At the DFT (LDA) level, Cl substituting for C in rock-salt NbC in Fm-3m (12.5% Cl) shows an average DOS within approximately ±0.4 eV of the Fermi level of 0.452 states/eV per atom.

According to DFT-PBEsol, lead incorporated on the gallium sublattice (next to 3 P and 1 Sb) in ordered In0.5Ga0.5P0.25Sb0.75 in R3m, No. 160 (12.5% Pb substitution) has a lattice parameter along the a axis of 4.400 angstrom, a lattice constant c of 42.94 angstrom, a mean distance between the dopant and its 4 nearest neighbours of 2.852 angstrom and a change in average atomic volume of 2.118 %.

At the DFT-PBEsol level, ordered MgSi0.5Ge0.5N2 in Pc, No. 7 shows a CBM effective mass of 0.31 m₀.

According to WC, the rhombohedral Sb (0001) surface in R-3m, No. 166 (film thickness 11.0 Å) has an average DOS within approximately ±0.2 eV of the Fermi level of 0.069 states/eV per atom.

At the DFT-PBE level, CoNi2RuSi8 in P4/mmm, No. 123 shows a calculated electronic band gap of 0.00 eV.

At the DFT-HSE06 level, CeO2 in I4_1/amd, No. 141 shows a calculated electronic band gap of 3.54 eV. Experimentally, CeO2 (fluorite, Fm-3m) has a band gap of 3.23 eV (diffuse reflectance).

According to DFT-PBE, the InGaNAs (11-20) surface in R3m, No. 160 (film thickness 7.4 Å) has an EA of 4.39 eV.

At the DFT-PBE level, WMoSi4 in Cmmm shows a lowest Γ-point phonon frequency excluding acoustic modes (imaginary reported as negative) of 173.3 cm-1.

According to PBE0@PBE, a sheet of In2TeSe (remark: doubtful) has an ionization energy of 6.30 eV.

According to DFT-PBEsol, the (110) surface of MgCuSn in F-43m (8.7 Å film) (remark: doubtful) has an average DOS within approximately ±0.2 eV of the Fermi level of 0.551 states/eV per atom.

According to SCAN, the (010) surface of In3PAsSb in Cm (4.4 Å film) (remark: doubtful: it includes the strain energy of another functional's geometry) has a surface energy γ of 0.44 J/m^2.

According to DFT-PBE, AgAl in R-3m, No. 166 has an average DOS within approximately ±0.2 eV of the Fermi level of 0.357 states/eV per atom.

According to PET-OMat-S+D3(BJ) (machine-learned potential), trigonal SbI3 has a mean atomic volume of 40.4 Å³ per atom. Measurements on it find a volume of 42.20 Å³/atom (diffraction).

At the DFT-r2SCAN level, the Ge (001) surface (4.3 Å layer with hydrogen surface passivation) shows an ionization energy of 5.62 eV.

At the r2SCAN+rVV10 level, a sheet of VCl3 in R-3 (2 layers) shows a magnetic moment of 0.50 μB per atom.

According to DFT-r2SCAN, a neutral nickel-site vacancy in CoNiSi4 in R-3m, No. 166 (24-atom supercell) has an average DOS within approximately ±0.4 eV of the Fermi level of 0.225 states/eV per atom.

According to DFT-r2SCAN, a neutral zirconium-site vacancy (site 1 of 2) in ordered Zr0.5Ti0.5N in Cmmm, No. 65 (32-atom supercell) has an average DOS within approximately ±0.4 eV of the Fermi level of 0.361 states/eV per atom.

According to PET-OMat-S+D3(BJ) (machine-learned potential), ordered AlAs0.5Sb0.5 in R3m, No. 160 has a mean atomic volume of 25.9 Å³ per atom.

At the DFT-PBEsol level, a neutral yttrium-site vacancy (4-fold site) in LaY2LuO6 in Pm, No. 6 (pure-element reservoirs, 30-atom supercell) shows a defect formation energy of 12.05 eV.

According to DFT-r2SCAN, LaOs4As12 in Im-3 has an average DOS within approximately ±0.4 eV of the Fermi level of 0.294 states/eV per atom.

According to DFT-r2SCAN, the ordered BiSbS1.5Te1.5 (010) surface in Cm, No. 8 (film thickness 4.1 Å) has an ionization energy of 5.18 eV.

At the HSEsol level, an atomically thin sheet of PtS2 in P-3m1, No. 164 (3-layer stack) shows an ionization energy of 5.86 eV.

According to DFT-PBE, Mg2HfSiO6 in R3, No. 146 has a calculated widest band gap in the vicinity of the Fermi level of 4.972 eV and a calculated energy gap between occupied and unoccupied states of 4.972 eV.

According to HSEsol, a (100) thin film of KAlF4 (thickness ≈ 7 Å, indices referred to the ordered cell) has a calculated lowest direct band-gap energy E_dir of 8.507 eV.

At the DFT (LDA) level, a neutral carbon-site vacancy in Zr3CN in R3c, No. 161 (pure-element reservoirs, 30-atom supercell) (remark: doubtful: it includes the strain energy of another functional's geometry) shows a defect formation energy of 1.72 eV.

At the DFT-PBEsol level, Sc3Al2InN6 in Pmm2, No. 25 shows a K0 of 215 GPa.

At the PET-OMat-S (machine-learned potential) level, a neutral Si vacancy (next to 2 Pt, 4 Si and 4 Zr) in ZrPtSi2 in Pmc21 (32-atom cell, from the pure elements) (remark: doubtful: it relaxed to a cell whose proportions differ from the given one's by over 8%) shows a defect formation energy of 2.16 eV.

According to PET-MAD-S 1.6 (machine-learned potential), a neutral H interstitial in NbMo2CN2 in P3m1 (24-atom cell, from the pure elements) has a defect formation energy of 0.77 eV.

At the PBEsol+D3(BJ) level, CsRbSnI6 in F-43m shows a formation energy from the elements of -1.60 eV/atom.

According to DFT-PBEsol, the LiOsO3 (11-20) surface in R-3c, No. 167 (film thickness 7.6 Å) has an average DOS within approximately ±0.2 eV of the Fermi level of 0.373 states/eV per atom.

At the DFT (LDA) level, a sheet of BiSbTe3 in P21/m (2 layers) shows an ionization energy of 5.07 eV.

At the LAK level, a neutral zirconium-site vacancy in MgCu2-type ZrV2 (supercell of 24 atoms, under zirconium-rich conditions) (remark: doubtful: it includes the strain energy of another functional's geometry) shows a defect formation energy of 2.97 eV.